DFT results

Mg3Ir2ZnSi2 (space group P3m1) by DFT-r2SCAN -> K0 127 GPa
NaVH3BP2O10 (space group C2/c) by r²SCAN+U -> K0 64 GPa
Ni4MnSi (space group C2/m) by DFT-r2SCAN -> K0 201 GPa
CaBe2Ge2-type Ir2LaSi2 by DFT-r2SCAN -> K0 176 GPa
In4AuLa5 (space group P4/mmm) by DFT-r2SCAN -> K0 52 GPa
Co2MgLa6 (space group C2/m) by DFT-r2SCAN -> K0 30 GPa
Ni4CeB (space group P6/mmm) by DFT-r2SCAN -> K0 169 GPa
LaPdAg2In4 (space group R-3m) by DFT-r2SCAN -> K0 73 GPa
Sc4MgAl3 (space group P4/mmm) by DFT-r2SCAN -> K0 74 GPa
CH7ClCuN2O6 (space group Pnma) by r²SCAN+rVV10 -> K0 22 GPa
AlNiGd3S7 (space group P63) by DFT-r2SCAN -> K0 66 GPa
BiYRb2Se4 (space group P2/m) by r²SCAN+rVV10 -> K0 40 GPa
Co4BaAs12 (space group Im-3) by DFT-r2SCAN -> K0 111 GPa
tetradymite-type Sb2Te2Se by r²SCAN+rVV10 -> K0 31 GPa [lab value: bulk modulus = 44 GPa (powder, high-pressure X-ray diffraction)]
Ba3HfSn2O9 (space group P-3m1) by DFT-r2SCAN -> K0 163 GPa
HfCu3Si2 (space group C2/m) by DFT-r2SCAN -> K0 153 GPa